{"compound": "monoclinic Cu2 Ge1 S3 Se1 Zn1", "space_group": "Cm", "method": "r2SCAN+rVV10", "density [g/cm3]": 4.80, "energy above the lowest-energy combination of other phases [meV per atom]": 10, "cohesion energy [eV atom⁻¹]": 3.76}
{"compound": "monoclinic Br2 Ca3 Ge1", "space_group": "C2/m", "method": "DFT-HSE06", "computed min. direct gap [eV]": 1.26, "computed E_gap with SO coupling [eV]": 0.92, "density [g/cm3]": 3.24, "energy above the lowest-energy combination of other phases [meV per atom]": 53}
{"compound": "BaY2O4", "space_group": "Pnma", "method": "G₀W₀@r2SCAN", "computed direct–fundamental quasiparticle gap difference (G₀W₀, electron–hole interaction neglected) [eV]": 0.00}
{"compound": "orthorhombic Al1 Ga1 Mg1", "space_group": "Pnma", "method": "DFT-r2SCAN", "magnetic moment [μ_B/atom]": 0.00}
{"compound": "orthorhombic C1 Fe2 Si1 Sm1", "space_group": "Cmcm", "system": "(110) slab", "method": "DFT-r2SCAN", "E_surf [J/m2]": 2.07}
{"compound": "monoclinic La1 O1 Sb1", "space_group": "P21/m", "method": "DFT-r2SCAN", "compression modulus [GPa]": 66}
{"compound": "tetragonal Cu4 Pd1", "space_group": "P42/m", "method": "DFT-r2SCAN", "compression modulus [GPa]": 168}
{"compound": "Ni3Ti-type TiPd3", "method": "DFT-r2SCAN", "volume per atom [Å^3/atom]": 14.8, "experiment": "TiPd3 (Pm-3m): volume = 13.94 Å³/atom (diffraction)"}
{"compound": "Ba2Nb5O9", "space_group": "P4/mmm", "system": "interstitial Br", "method": "DFT-r2SCAN", "remark": "with one O atom pushed out of its site", "relaxation volume of one Br interstitial [Å^3]": 29.3}
{"compound": "SnTe3", "space_group": "P21/m", "method": "r2SCAN+rVV10", "heat of formation [eV atom⁻¹]": -0.08}
{"compound": "Zn2SnS4", "space_group": "I-42m", "method": "DFT-HSE06", "computed E_gap [eV]": 2.80}
{"compound": "SrRh2Al3", "space_group": "P6/mmm", "system": "(20-21) surface", "method": "the study of adsorption in HSE06 (starting from r2SCAN's structures)", "hybrid-DFT (HSE06) adsorption energy for *H [eV]": -0.55, "hybrid-DFT (HSE06) adsorption energy for *S [eV]": -2.575, "difference in adsorption energies (H minus S) at the HSE06 level [eV]": 2.03}
{"compound": "tetragonal Fe5 Ni7", "space_group": "P4/mmm", "method": "DFT-r2SCAN", "mean surface energy of the equilibrium morphology [J/m2]": 2.45, "Wulff shape flatness": 1.02, "elongation of the Wulff polyhedron": 1, "sphericity (Wulff construction)": 0.95, "nanoparticle formation energy (size 5 nm) [eV atom⁻¹]": 0.104}
{"compound": "trigonal Co5 Ge1 Mn6", "space_group": "P3m1", "method": "DFT-r2SCAN", "compression modulus [GPa]": 160}
{"compound": "Ti3Zn2N", "space_group": "P4132", "system": "(110) surface", "method": "DFT-r2SCAN", "E_surf [J/m2]": 2.10}
{"compound": "cubic Gd3 O1 Tl1", "space_group": "Pm-3m", "system": "(111) slab", "method": "r2SCAN+rVV10", "WF [eV]": 3.63}
{"compound": "trigonal N3 Sc2 Y1", "space_group": "P-3m1", "method": "DFT-HSE06", "heat of formation [eV atom⁻¹]": -1.93}
{"compound": "monoclinic Cu3 Rb1 S2", "space_group": "C2/m", "method": "r2SCAN+rVV10", "volume per atom [Å^3/atom]": 18.2}
{"compound": "Er2Mn2O7 pyrochlore", "method": "DFT-r2SCAN", "density [g/cm3]": 7.78, "energy above the lowest-energy combination of other phases [meV per atom]": -86}
{"compound": "tetragonal K2 Se4 Sn1 Sr1", "space_group": "I-42m", "method": "HSE06+D3", "computed min. direct gap [eV]": 2.97, "computed E_gap with SO coupling [eV]": 2.83, "density [g/cm3]": 4.47, "energy above the lowest-energy combination of other phases [meV per atom]": 17}
{"compound": "orthorhombic Al4 Gd1 Mn1", "space_group": "Pmma", "method": "DFT-r2SCAN", "volume per atom [Å^3/atom]": 17.9}
{"compound": "Mg2In2Se4S", "space_group": "P-3m1", "method": "DFT-HSE06", "computed min. direct gap [eV]": 1.67, "computed E_gap with SO coupling [eV]": 1.54}
{"compound": "tetragonal Ir1 Mn1 O4", "space_group": "I41md", "method": "r2SCAN+rVV10", "maximum magnetic moment on an individual atom [μB]": 2.42, "net magnetization [T]": 0.00, "energy change from FM to the most stable non-FM ordering [meV per magnetic atom]": -32}
{"compound": "orthorhombic PtSi", "system": "(011) slab", "method": "RPBE", "hydrogen adsorption energy calculated with the RPBE functional [eV]": -0.61, "oxygen adsorption energy calculated with the RPBE functional [eV]": -0.25, "ΔE_H* − ΔE_O* (RPBE) [eV]": -0.36}
{"compound": "Hf5IrAl2", "space_group": "I4/mcm", "method": "DFT-r2SCAN", "remark": "the magnetic order is undecided", "maximum magnetic moment on an individual atom [μB]": 0.11, "net magnetization [T]": 0.08, "spin polarization ratio at the Fermi energy (absolute value) [%]": 1, "energy change from FM to the most stable non-FM ordering [meV per magnetic atom]": 3}
{"compound": "La3Zn4Ga4", "space_group": "Immm", "system": "(107) surface", "method": "DFT-r2SCAN", "WF [eV]": 3.66}
{"compound": "pyrite-type MgTe2", "system": "(100) slab", "method": "the study of adsorption in HSE06 (starting from r2SCAN+rVV10's structures)", "energy of adsorption of CO from the Heyd–Scuseria–Ernzerhof (HSE06) functional [eV]": -0.31}
{"compound": "cubic Gd1 In3", "space_group": "Pm-3m", "method": "DFT-r2SCAN", "volume per atom [Å^3/atom]": 24.8}
{"compound": "orthorhombic O7 Sr2 Ta2", "space_group": "Cmc21", "method": "DFT-r2SCAN", "compression modulus [GPa]": 125}
{"compound": "triclinic ordered In0.25Ga1.75O3", "space_group": "P-1", "method": "derived from HSE06, and from the study of doping limits (r2SCAN, against HSE06's band edges)", "energy difference between the n-type and p-type doping limits [eV]": 4.05}
{"compound": "breyite (CaSiO3)", "method": "DFT-HSE06", "computed min. direct gap [eV]": 6.60}
{"compound": "orthorhombic Ca1 O6 Sn1 Ti2", "space_group": "Pmn21", "method": "the study of doping limits (r2SCAN, against HSE06's band edges)", "n-type dopability limit below the conduction-band minimum (CBM) [eV]": 1.04}